First-principles data

Crystal	Space group	Case	Theory	Calculated band gap Eg [eV]	expt.
ordered Mg₀.₅Zn₀.₅Te	P4̄m2	-	LDA	1.27	-
tantala	Cmmm	-2% uniaxial deformation along [010]	PBE0+D3(BJ)	4.28	unstrained Ta2O5 (phase not stated): band gap 4.0 eV
ordered Ge₁.₅Si₁.₅N₄	Pm	-	PBE+rVV10L	3.27	-
ordered InCl₀.₅Br₀.₅	-	2D slab, biaxially strained in plane by +1%	GLLB-SC	4.18	-
MnZnSe₂	Cm	-	mBJ	1.85	-
NbAsBr	-	2D slab	MS2	0.00	-
coesite (silica)	C2/c	(001) in-plane biaxial strain of +1.5%	HSE06@PBE	7.56	unstrained SiO2 (amorphous, fused silica): band gap 8.9 eV
In3GaO6	R3	-	PBEsol	1.31	-
HfGeSi2O8	Pmm2	-	rVV10	2.64	-
cubic STO	-	+1.6% uniaxial deformation along [111]	GW (G0W0 from PBE)	3.23	unstrained SrTiO3 (Pm-3m): band gap 3.2 eV (bulk)
alpha-Sn	Fd-3m	-1.6% uniaxial strain along [001]	PBE+D3(BJ)	0.00	unstrained Sn (α (gray tin), Fd-3m): band gap 0.0 eV (zero-gap)
Sr2ScNbO6	P4/mmm	-	mBJ	1.58	-
Hf₃Se₅S	-	2D slab	PBEsol	0.64	-
Ba₂LaSbO₆	R3̄	-	PBE	3.85	-
Mn₃Zn₂Tl	P4/mmm	-	PBEsol	0.00	-
KY₂AgO₄	C2/m	-	HSE06@PBE	3.64	-
Mg₂GeSnN₄	Pc	(001) in-plane biaxial strain of +2%	PBE+D3(BJ)	1.53	-
ordered Ga₀.₂₅Al₀.₇₅N	Pm	-3% strain along [100], no Poisson relaxation	PBE0@PBE	5.50	Ga0.25Al0.75N (alloy, wurtzite, P63mc): band gap 5.25 eV (film, 300 K, deep-UV photoluminescence)
BST50	P4/mmm	at p = 3 GPa	PBE	1.78	Ba0.5Sr0.5TiO3 (alloy, Pm-3m): optical gap 3.05 eV (film, spin-coated at 5500 rpm on Si(100), annealed 850 C, reflectance Tauc plot)
GaAlNP	P3m1	-2% biaxial strain in the (0001) plane	HSE06	0.00	-
ordered Sc₀.₅Ga₀.₅N	P3m1	(112̄0) plane strained biaxially by +4.5%, remaining dimensions unchanged	HSEsol	2.76	-
zirconium germanate	I4̄m2	at p = 2 GPa	HSE06@PBE	4.75	-
Al2SeS	P-6m2	-	PBE0@PBE	2.65	-
HgZn₅Se₆	Pm	-	HSE06@PBE	1.60	-